compound, space group, system, functional, remark, result, experiment
Cu2CdSnO4, "I4mm, #107", -, r²SCAN+D3(BJ), -, unit-cell parameter a 5.529 Å; c-axis lattice parameter 6.491 Å; crystal density 7.067 g cm⁻³; average nearest-neighbor distance 2.045 Å; shortest Cd–X distance (X in the first shell) 2.378 Å; maximum distance from Cd to its first-shell neighbors 2.378 Å, -
NbMoSi4, "Cmme, #67", -, RPBE, -, density of electronic states g(E) within roughly 0.4 eV on either side of the Fermi level 0.270 states/eV per atom, -
Cd3MgSe3Te, "P3m1, #156", -, DFT-PBE, -, hole eff. mass (directional harmonic avg.) 0.308 m_e, -
In3GaN2As2, "P3m1, #156", -, MACE-MPA-0 (machine-learned potential), -, B0 75 GPa, -
MgHgH3F, Amm2, -, DFT-PBEsol, -, volume per atom 11.9 Å³ per atom, -
WMoS2Se2, "Pm, #6", "-1.5% (001) biaxial strain, out-of-plane dimension fixed", PBE+D3(BJ), -, hole eff. mass (directional harmonic avg.) 0.901 m_e; strain-induced change in total energy 7.304 meV atom⁻¹; average in-plane stress (tensile positive) -4.136 GPa, -
quartz-type gallium orthoarsenate, -, "(0001) biaxial strain, ε = +2%", mBJ, -, calculated minimum direct band gap 5.583 eV, -
HfSn2GeO8, "Cmm2, #35", -, HSE06@PBE, -, calculated band gap 3.64 eV, -
Mo2SeS3, -, "sheet, -0.8% uniaxial strain along the shortest lattice vector", HSE06@PBE, -, valence band maximum below the vacuum level 5.82 eV, -
lanthanum scandium oxide, "P3m1, #156", -, GW (G0W0 from PBE), -, calculated band gap 5.35 eV, LaScO3 (Pnma): band gap = 6.0 eV (onset of optical conductivity)
GdCuAl, P63/mmc, -, PET-OMat-S (machine-learned potential), -, G_Hill 31.73 GPa; Hill Young's modulus EH 82.41 GPa; ν_VRH 0.299; polycrystalline longitudinal elastic wave velocity vl 4.047 km/s; transverse wave speed cT in a polycrystalline solid 2.168 km/s; Debye temperature from elastic constants 264.2 K, -
RbI, P63/mmc, "at 1 GPa, started as P63/mmc", B3LYP, -, calculated minimum direct band gap 5.194 eV, "RbI (rock salt, Fm-3m) at ambient pressure: band gap = 6.3 eV (mostly low-temperature values)"
Cd2SeTe, "R3m, #160", "(0001) biaxial strain, ε = +1.5%", DFT-PBE, -, strain-induced change in total energy 2.776 meV atom⁻¹; average in-plane stress (tensile positive) 1.015 GPa, -
BaHfO2F2, R3m, -, DFT-PBEsol, doubtful: it includes the strain energy of another functional's geometry, E_f -3.47 eV atom⁻¹, -
SnSi2, "P3m1, #156", -, hybrid DFT (HSE06), -, calculated minimum direct band gap 0.552 eV, -
SiGe, P3m1, -, DFT-PBEsol, -, hole eff. mass (directional harmonic avg.) 0.137 m_e, -